DFT results

## Co2PdNi6 (space group C2/m), (001) facet, 7.1 Å slab
hybrid DFT (HSE06) results
calculated bandgap energy: 0.00 eV

## Ba2YNbO6 (space group Fm-3m)
HSE06@PBE results
calculated bandgap energy: 4.88 eV
experiment: band gap = 3.8 eV (powder, diffuse reflectance)

## ZrRhAs (space group F-43m), (110) facet, 10.7 Å slab
hybrid DFT (HSE06) results
calculated bandgap energy: 0.47 eV

## ScIn3GaN5 (space group R3m), (11-20) facet, 5.2 Å slab
DFT (PBEsol) results
calculated bandgap energy: 0.63 eV

## Ta3MnIr4 (space group Cmmm)
PBEsol+DMFT results
calculated bandgap energy: 0.00 eV

## Sr2Sc2O5 (space group C2/m), (010) surface, 4.1 Å film
BLYP results
calculated bandgap energy: 3.27 eV

## NaZn4P3 (space group C2/m)
DFT (PBEsol) results
calculated bandgap energy: 0.27 eV

## Pd5Au7, (100) surface slab, ~13 Å slab cut parallel to {10-12} of the hexagonal parent structure, with Ag occupying the outermost Au sites
hybrid DFT (HSE06) results
calculated bandgap energy: 0.00 eV